crystal  space group  lab value  functional  remark  result
orthorhombic Ti2GeO3  Amm2, #38  -  r²SCAN+U  -  maximum on-site magnetic moment 0.67 μ_B; saturation magnetization 0.00 T
rhombohedral Mn3Y2Se3Br6  R3c, #161  -  DFT-r2SCAN  the magnetic order is undecided  maximum on-site magnetic moment 4.24 μ_B; saturation magnetization 0.00 T; FM stabilisation energy against the most favourable competing order -96 meV per magnetic atom
ScHf2N  P3m1  -  DFT-r2SCAN  the magnetic order is undecided  maximum on-site magnetic moment 0.13 μ_B; saturation magnetization 0.00 T; Fermi-level spin polarization magnitude 3 %
MnCo3Ni4Ge4  Pnnm  -  DFT-r2SCAN  -  maximum on-site magnetic moment 3.26 μ_B; saturation magnetization 0.10 T; Fermi-level spin polarization magnitude 8 %; FM stabilisation energy against the most favourable competing order -56 meV per magnetic atom
hexagonal AlFeB4  P6/mmm, #191  -  DFT-r2SCAN  -  maximum on-site magnetic moment 2.78 μ_B; saturation magnetization 0.00 T; Fermi-level spin polarization magnitude 0.00 %; FM stabilisation energy against the most favourable competing order -19.8 meV per magnetic atom
tetragonal MoTiZn2N4  I4/mmm, #139  -  DFT-r2SCAN  the magnetic order is undecided  maximum on-site magnetic moment 0.48 μ_B; saturation magnetization 0.10 T; Fermi-level spin polarization magnitude 20 %; FM stabilisation energy against the most favourable competing order 1 meV per magnetic atom
tetragonal Pd2Ti4La  P4/nmm, #129  -  DFT-r2SCAN  the magnetic order is undecided  maximum on-site magnetic moment 0.95 μ_B; saturation magnetization 0.12 T; Fermi-level spin polarization magnitude 11 %; FM stabilisation energy against the most favourable competing order 2 meV per magnetic atom
CaFeO3  R-3c  CaFeO3 (Pnma): ordered moment 3.5 μB (for Fe, the larger of two Fe moments, in a spiral model, at 15 K, by neutron diffraction, on a powder)  r²SCAN+U  -  maximum on-site magnetic moment 3.50 μ_B; saturation magnetization 0.87 T; Fermi-level spin polarization magnitude 100 %; FM stabilisation energy against the most favourable competing order 11 meV per magnetic atom
monoclinic V5TiO8  Cm, #8  -  r²SCAN+U  the magnetic order is undecided  maximum on-site magnetic moment 2.07 μ_B; saturation magnetization 0.08 T
hexagonal V3La3Ca2O13  P63/m, #176  -  DFT-r2SCAN  the magnetic order is undecided  maximum on-site magnetic moment 0.47 μ_B; saturation magnetization 0.08 T; Fermi-level spin polarization magnitude 100 %; FM stabilisation energy against the most favourable competing order 3 meV per magnetic atom
orthorhombic AlBe2MnNb2  Cmcm, #63  -  DFT-PBEsol  -  maximum on-site magnetic moment 1.06 μ_B; saturation magnetization 0.00 T; Fermi-level spin polarization magnitude 0.00 %; FM stabilisation energy against the most favourable competing order -9 meV per magnetic atom
monoclinic MgCu4O3  Pm, #6  -  DFT-r2SCAN  -  maximum on-site magnetic moment 0.61 μ_B; saturation magnetization 0.03 T; Fermi-level spin polarization magnitude 17 %; FM stabilisation energy against the most favourable competing order -36.5 meV per magnetic atom
tetragonal NiLaCaN2  I4mm, #107  -  DFT-PBEsol  the magnetic order is undecided  maximum on-site magnetic moment 0.57 μ_B; saturation magnetization 0.15 T; Fermi-level spin polarization magnitude 85 %; FM stabilisation energy against the most favourable competing order 0.0 meV per magnetic atom
orthorhombic ReTi2O6  Pbcn, #60  -  DFT-r2SCAN  -  maximum on-site magnetic moment 0.98 μ_B; saturation magnetization 0.00 T; FM stabilisation energy against the most favourable competing order -161 meV per magnetic atom
epsilon-FeO(OH)  Pmn21  FeO(OH) (goethite, Pnma): ordered moment 3.8 μB (for Fe), saturation magnetisation 0.0025 T (weak moment from uncompensated spins at vacancies)  r²SCAN+U  -  maximum on-site magnetic moment 3.91 μ_B; saturation magnetization 0.00 T; FM stabilisation energy against the most favourable competing order -192 meV per magnetic atom
tetragonal Ga2Ir2Mn4C  P4/mmm, #123  -  DFT-r2SCAN  -  maximum on-site magnetic moment 3.26 μ_B; saturation magnetization 0.00 T; Fermi-level spin polarization magnitude 0.00 %; FM stabilisation energy against the most favourable competing order -23.5 meV per magnetic atom